Calculated properties

galaxite (MnAl2O4), neutral v_Mn, 28-atom supercell by RPBE (remark: doubtful: the moment doesn't fit the electron count, so bands are partly filled on this k-mesh) → net spin magnetisation per cell 5.164 μ_B, maximum spin magnetic moment on a single atom 4.211 μ_B
Hg3B2O6 [R-3c, No. 167], 2D slab, 2 monolayers by PBE+D3(BJ) → average electron effective mass 0.85 mₑ
BaTa2O6 [Pbam, No. 55], (100) slab, 9.1 Å slab by DFT-LDA → CBM depth below vacuum 3.5 eV
CoNiGeSi [P21/m] by DFT (r2SCAN) → electronic density of states near the Fermi level (within about 0.2 eV) 0.351 states/eV per atom
ordered Sn0.25Si0.25Ge0.5 [R3m, No. 160], (11-20) slab, H-terminated 8.4 Å slab by optB86b-vdW → ionization potential 4.7 eV
Si5C, (11-20) thin film, film thickness ~7 Å, {110}-oriented with respect to the parent cubic axes by DFT (PBE) → work function φ 4.9 eV
CuO [P42/mmc, No. 131], (101) slab, 5.0 Å slab by DFT (PBEsol) → electronic density of states near the Fermi level (within about 0.2 eV) 0.628 states/eV per atom
ordered Ta0.5Nb0.5 [Pm-3m, No. 221], (110) slab, 9.3 Å slab by RPBE → work function φ 4.7 eV
MnFeNi [Pmmm, No. 47], (110) slab, 4.0 Å slab by DFT (PBEsol) (remark: doubtful) → net spin moment 1.3 μB/atom
CaMn5S6 [C2/m, No. 12], (100) slab, 16.6 Å slab by DFT (PBE) (remark: not the ground state) → γ_surf 0.8 J m⁻²
Na2LiRh3O6 [C2/m, No. 12] by SevenNet-l3i5 (machine-learned potential) → K0 131 GPa
Sb2SeTe2 [R3m, No. 160], 2D slab, 3 monolayers by PET-OMAD-S+D3(BJ) (machine-learned potential) → cleaving energy 0.8 J m⁻²
AlGa5As6 [Cm, No. 8], (010) slab, 12.2 Å slab by DFT (r2SCAN) → computed bandgap 1.3 eV
ordered Si0.5Ge2.5N4 [Pm, No. 6], neutral v_Ge (site 1 of 5), 28-atom supercell by DFT-LDA → net spin magnetisation per cell 4 μ_B, maximum spin magnetic moment on a single atom 1.032 μ_B
B2NAs [C2/m, No. 12], (010) slab, 3.9 Å slab by r2SCAN+rVV10 → work function φ 5.0 eV
rhombohedral CrCl3 [R-3, No. 148], neutral v_Cr, Cl-rich limit, 32-atom supercell by DFT-LDA (remark: doubtful: it includes the strain energy of another functional's geometry) → defect formation enthalpy ΔHf -0.4 eV
Pd [Fm-3m, No. 225], (001) slab, 5.9 Å slab by DFT (PBEsol) → work function φ 5.2 eV; vs observed: Pd (Fm-3m): work function = 5 eV (photoelectric)
WC-type TaC, (11-20) slab, 10.6 Å slab by DFT (PBE) → work function φ 4.1 eV; vs observed: TaC (Fm-3m): work function = 3.8 eV
Au2O3 [Fdd2, No. 43], (010) slab, 12.8 Å slab by DFT (PBEsol) → CBM depth below vacuum 6.3 eV
La2Al2I [P63/mmc, No. 194], neutral v_I, 40-atom supercell by DFT (r2SCAN) → electronic density of states near the Fermi level (within about 0.4 eV) 0.488 states/eV per atom
BiTaN2S [P-6m2, No. 187], Pb_Bi, 25% Pb substitution by DFT (r2SCAN) → unit-cell parameter a 3.588 Å, unit-cell parameter c 14.13 Å, mean distance between the dopant and its 3 nearest neighbours 2.397 Å, relative change in volume per atom 0.769 %
Rb2CrF6 [Fm-3m] by DFT (PBE) → computed bandgap 0.0 eV
LiCuS2 [Pnnm, No. 58], (100) slab, 11.7 Å slab by DFT (PBEsol) → γ_surf 0.3 J m⁻²
AlGa3Te2Se2 [Cm] by PET-OMat-S+D3(BJ) (machine-learned potential) → polycrystalline shear modulus in the Voigt-Reuss-Hill approximation 17.71 GPa, Young's modulus (Voigt–Reuss–Hill average) 44.27 GPa, Γ-point frequency of the computational cell's topmost phonon branch 374.7 1/cm, formation energy referenced to the R3m phases of Al2TeSe and Ga2TeSe -8.504 meV atom⁻¹
CaSeO4 [P6222], neutral Ca vacancy, 36-atom cell by DFT (PBEsol) → mean radial displacement of the defect's first coordination shell (positive outward) 0.035 Å, displacement d_max of the most displaced host atom 0.782 Å
SnCuS2 [P4mm, No. 99], 2D slab, 1L by rev-vdW-DF2 (remark: doubtful) → electronic density of states near the Fermi level (within about 0.2 eV) 0.272 states/eV per atom
CsCdBr3 [P63/mmc, No. 194], (10-10) slab, 19.8 Å slab by PBE0@PBE → computed direct band gap 4.879 eV; vs observed: bulk CsCdBr3 (P63/mmc): optical gap = 4.1 eV (experimental value quoted from earlier work)
monoclinic KO3Cl, Se_Cl, site fraction 1/8 by HSE06@PBE → computed largest energy gap near the Fermi level 4.852 eV, computed E_LUMO − E_HOMO 2.219 eV, net spin magnetisation per cell 1 μ_B, maximum spin magnetic moment on a single atom 0.146 μ_B; vs observed: undoped KO3Cl (P21/m): band gap = 8.0 eV (reflection and photoemission yield spectra)
SnSe2 [I-42d] by PET-OMat-S (machine-learned potential) (remark: doubtful: it relaxed to a cell whose proportions differ from the given one's by over 8%) → mean atomic volume 35 Å3/atom; vs observed: SnSe2 (P-3m1): volume = 25.73 Å³/atom (diffraction)
AlBAs2, (11-20) thin film, film thickness ~9 Å, {110}-oriented with respect to the parent cubic axes by LAK → computed direct band gap 1.211 eV
CsGaS2-mC16 [C2/c], (001) surface, 13.8 Å film by DFT (PBE) → CBM depth below vacuum 2.6 eV
HfMoSi [Pnma], (100) surface, 10.4 Å film by DFT (PBE) → electronic density of states near the Fermi level (within about 0.2 eV) 0.649 states/eV per atom